formula & symmetry & system & functional & remark & result & measured \\
\hline
Sc$_4$PO$_4$Cl & C2/m & - & SevenNet-l3i5 (machine-learned potential) & - & volume 16.5 Å3/atom & - \\
ZnPbSeTe & Fmmm & at 6 GPa & GGA-PBEsol & - & computed band-gap energy 0.00 eV & - \\
copper manganese arsenide CuMnAs & Pmm2 & - & GGA-PBEsol & - & magnetic moment per atom 0.95 Bohr magnetons per atom & - \\
lithium molybdenum selenide LiMo$_3$Se$_6$ & P$\bar{3}$m1 & - & GFN1-xTB (tight binding) & doubtful: it relaxed to a cell whose proportions differ from the given one's by over 8% & lowest zone-centre optic mode frequency (negative when imaginary) 21.20 1/cm & - \\
gold gallium fluoride AuGaF$_4$ & Cmmm & - & r²SCAN & doubtful & orientationally averaged effective hole mass (harmonic average) 1.843 m_0 & - \\
full-Heusler Co$_2$FeGe & - & - & r²SCAN & - & volume 11.6 Å3/atom & - \\
cadmium mercury telluride Cd$_4$HgTe$_5$ & Cm & - & GGA-PBEsol & - & volume 34.3 Å3/atom & - \\
SnSiO4 & P21 & +1% biaxial strain in the (010) plane, other dimensions held & GGA-PBEsol & - & computed direct gap E$_g$,dir 2.564 eV & - \\
intermetallic Ti$_2$MoRu & P4/mmm & - & GGA-PBE & - & N(E) within ~0.2 eV of E$_F$ 0.739 states/eV per atom; Fermi velocity averaged over the Fermi surface 5.229 10⁵ m/s & - \\
Ba2TiMoS6 & P-3m1 & - & r²SCAN & - & N(E) within ~0.2 eV of E$_F$ 0.372 states/eV per atom & - \\
HfZrSi4 & F222 & - & GGA-PBE & - & N(E) within ~0.2 eV of E$_F$ 0.318 states/eV per atom & - \\
HZO & P$\bar{4}$m2 & -3% strain along [001], no Poisson relaxation & GGA-PBEsol & without LO-TO splitting & highest-frequency Γ mode without LO–TO splitting 695 1/cm & - \\
indium gold antimonide InAuSb$_2$ & R3m & - & PBE+D3(BJ) & - & N(E) within ~0.2 eV of E$_F$ 0.630 states/eV per atom; Fermi velocity averaged over the Fermi surface 6.018 10⁵ m/s; elastic constant C$_{11}$ 58.65 GPa; elastic constant C$_{12}$ 49.71 GPa; elastic constant C$_{13}$ 47.76 GPa; elastic constant C$_{33}$ 56.25 GPa & - \\
indium aluminum nitride InAlN$_2$ & P3m1 & - & PET-OMat-S (machine-learned potential) & - & lowest zone-centre optic mode frequency (negative when imaginary) 148.2 1/cm & - \\
LaAgTi2O6 & P4/mmm & +3.6% biaxial strain in the (001) plane & PBEsol+U & - & volume 12.4 Å3/atom & - \\
Ga3AlN4 & P3m1 & +3% biaxial strain in the (0001) plane & GGA-PBEsol & - & lattice constant a 3.260 Å; lattice parameter c 10.13 Å; ρ 5.207 g/cm3; mean nearest-neighbour (NN) spacing 1.948 Å; minimum distance from Ga to its nearest neighbors 1.964 Å; maximum distance from Ga to its first-shell neighbors 1.977 Å & - \\
ruthenium iron silicide RuFe$_3$Si$_4$ & R3 & +1% (0001) biaxial strain, out-of-plane dimension fixed & GW (G0W0 from PBE) & doubtful: the step to a band edge, which was taken from another method's bands, may not hold here & computed direct gap E$_g$,dir 0.212 eV & - \\
γ-Si3N4 & Fd-3m & +1.5% biaxial strain in the (001) plane & LDA & doubtful & orientationally averaged effective hole mass (harmonic average) 0.783 m_0 & - \\
indium gallium sulfide In$_2$GaS$_3$ & Immm & -1.5% equibiaxial strain in (001) & PET-OMat-S (machine-learned potential) & - & energy relative to the unstrained structure 2.714 meV/atom; mean in-plane normal stress in the tension-positive convention -1.360 GPa & - \\
AlB$_5$Sb$_6$ & P$\bar{6}$m2 & - & PET-OMAD-S (machine-learned potential) & doubtful: it includes the strain energy of another functional's geometry & heat of formation 0.99 eV atom⁻¹ & - \\
nickeline (nickel arsenide) & P6$_3$/mmc & -2% equibiaxial strain in (0001) & GGA-PBEsol & - & lattice constant a 3.529 Å; lattice parameter c 5.053 Å; ρ 8.145 g/cm3; mean nearest-neighbour (NN) spacing 2.397 Å; minimum distance from As to its nearest neighbors 2.397 Å; maximum distance from As to its first-shell neighbors 2.397 Å & unstrained NiAs (NiAs type (B8), P63/mmc): a = 3.638, c = 5.059 Å; unstrained NiAs (niccolite, hexagonal, P63/mmc): density = 7.77 g/cm³ \\
Pt$_8$GeSi$_7$ & Cm & -0.5% equibiaxial strain in (010) & GGA-PBEsol & - & volume 15.1 Å3/atom & - \\
ZrN & P63/mmc & +1.6% biaxial strain in the (0001) plane & GGA-PBEsol & - & volume 12.1 Å3/atom & unstrained ZrN (Fm-3m): volume = 11.99 Å³/atom (diffraction) \\
InGaSSe & Pm & -0.75% uniaxial strain along [100] & SevenNet-l3i5+D3(BJ) (machine-learned potential) & - & volume 25.6 Å3/atom & - \\